Simulation summary

| Crystal | Symmetry | System | Theory | Result | measured |
|---|---|---|---|---|---|
| Ra5Nb2O10(110) surface | Cmc21, no. 36 | - | r2SCAN meta-GGA | γ_surf 0.70 J m⁻² | - |
| BiIn3S6 | P21/m, no. 11 | - | r2SCAN's bands fitted to HSE06's (with spin-orbit coupling) | HSE06+SOC band gap of the bands used 2.30 eV | - |
| Sc4Cr2O9 | P-3c1, no. 165 | - | r2SCAN+U | heat of formation -3.37 eV atom⁻¹ | - |
| Zn2Mn2Nb2O9 | P-3c1, no. 165 | - | r2SCAN meta-GGA | bulk elastic modulus 151 GPa | - |
| Sr3Ga8(114) surface | Immm, no. 71 | - | r2SCAN meta-GGA | γ_surf 0.79 J m⁻² | - |
| Li2SiSe3(110) surface | Cc, no. 9 | - | r2SCAN+rVV10 | γ_surf 0.43 J m⁻² | - |
| chalcopyrite MgSiAs2 | - | - | r2SCANh | net magnetization 0.00 μB per atom | - |
| calcium ferrite-type MgAl2O4 | - | - | r2SCAN0 | optical permittivity ε_opt 2.95; lowest optical phonon frequency ω_opt(Γ) 120 cm⁻¹; highest zone-centre vibrational frequency including the LO shift 931 cm⁻¹ | MgAl2O4 (Fd-3m): electronic permittivity = 2.95 (square of refractive index, labelled sodium D line) |
| LiTaTeO6 | R3, no. 146 | - | r2SCAN meta-GGA | crystallographic density D_x 6.73 g/cm³; decomposition energy ΔE_d (compound minus competing phases) -19 meV/atom; cohesion energy 5.28 eV atom⁻¹ | - |
| Sr2OsTaO6 | C2/m | - | r2SCAN meta-GGA | calculated energy gap 0.00 eV | - |
| zinc-blende ZnS | F-43m, no. 216 | temperature: 300 | DFT (PBEsol) | phonon contribution to the thermal conductivity along c at 300 K (Peierls–Boltzmann equation, GGA-PBEsol) 40.90 W m-1 K-1 | thermal conductivity = 27 W/(m K) (300 K) |
| EuIr2Si2(105) surface | I4/mmm, no. 139 | - | r2SCAN meta-GGA | γ_surf 1.65 J m⁻² | - |
| YMn4In4Al4 | I4/mmm, no. 139 | - | r2SCAN meta-GGA | heat of formation -0.23 eV atom⁻¹ | - |
| Ca3Al2O6 | R3c, no. 161 | - | r2SCAN meta-GGA | cell volume per atom 13.5 Å³/atom | Ca3Al2O6 (Pm-3m): volume = 13.43 Å³/atom (diffraction) |
| K3SiTe3 | C2/m | (110) surface | r2SCAN+rVV10 | γ_surf 0.31 J m⁻² | - |
| InAlSe3(11-20) surface | P61, no. 169 | - | r2SCAN+rVV10 | γ_surf 0.51 J m⁻² | - |
| ZrNbC2 | R-3m, no. 166 | spin-orbit: if heavy | linear response in r2SCAN | dimensionless e-ph coupling constant 0.64 | - |
| Mg2In2TeS4 | P-3m1 | - | HSE06+D3 | cell volume per atom 23.2 Å³/atom | - |
| ErCuSe2 | P3m1 | - | r2SCANh | heat of formation -1.49 eV atom⁻¹ | - |
| Hg2Nb2O7 | Fd-3m, no. 227 | - | HSE06 hybrid DFT | cell volume per atom 13.0 Å³/atom | - |
| ZrSnO3 | R-3, no. 148 | - | AMSET without the carriers' screening of phonons (r2SCAN's bands fitted to HSE06's, with spin-orbit coupling) | μ_h (AMSET, 600 K) 14 cm²/Vs; maximum p-type power factor at 600 K from AMSET 2.0 μW/(cm K²); AMSET-predicted Seebeck coefficient α at n_h = 10¹⁹ cm⁻³ and T = 600 K 272 μV K⁻¹; ZT_max (p-type, T = 600 K, κ_ph assumed) 0.11; μ_h (AMSET, 600 K, second-best axis) 16 cm²/Vs; hole POP scattering rate at 600 K (undoped crystal) 212.4 per ps | - |
| Ba2Ag3InSn4(110) surface | P-4m2, no. 115 | - | r2SCAN meta-GGA | γ_surf 0.66 J m⁻² | - |
| Tl2CdSnS4 | I-42m | - | r2SCAN, of the electrons alone, at long wavelengths | birefringence 0.148; index of refraction 2.664 | - |
| V3O6(AsO4) | P-1, no. 2 | - | r2SCAN+U | net magnetization 0.00 μB per atom | - |
| Mn2FeTaO6 | R3, no. 146 | - | r2SCAN meta-GGA | phonon MFP at 50% of cumulative κ_L at 300 K from the Boltzmann transport equation with r2SCAN 44.4 nm; τ_4ph⁻¹/τ_tot⁻¹ for heat-carrying modes (r2SCAN-BTE, T = 300 K) 6.3 % | - |
| BaSrCoN2 | C2/m, no. 12 | temperature: 300 | Boltzmann equation in the hybrid HSE06 | mean frequency-normalised phonon linewidth at 300 K from HSE06 Boltzmann transport 3.44 %; κ_C/(κ_P + κ_C) at 300 K (phonon BTE, HSE06) 6.10 % | - |
| InAlO2 | R-3m | - | HSE06 hybrid DFT | calculated energy gap 0.00 eV | - |
| SrAcCrO4 | I4mm, no. 107 | - | HSE06 hybrid DFT | calculated energy gap 3.86 eV | - |
| CdSiP2 chalcopyrite | - | - | r2SCAN with independent particles and HSE06's gap | polarization-dependent absorption edge shift 0.01 eV; ε_∞ (IPA) 9.14; maximum theoretical power conversion efficiency (PCE) of a solar absorber layer 500 nm thick 6.2 %; α at λ = 589 nm 0.00 per μm | - |
| Ca2InTaO6 | P21/c | - | r2SCAN meta-GGA | crystallographic density D_x 6.28 g/cm³; decomposition energy ΔE_d (compound minus competing phases) -12 meV/atom; cohesion energy 6.14 eV atom⁻¹ | - |
| CdIn4Sb4Se(10-11) surface | R3m, no. 160 | - | r2SCAN+rVV10 | γ_surf 0.64 J m⁻² | - |
| Y6AlSi2 | P-62m, no. 189 | - | r2SCAN meta-GGA | maximum local magnetic moment 0.42 μ_B; saturation magnetisation μ_0M_s 0.24 T; Fermi-level spin polarization magnitude 88 %; ferromagnetic stabilization energy relative to the lowest competing magnetic order 30 meV per magnetic atom | - |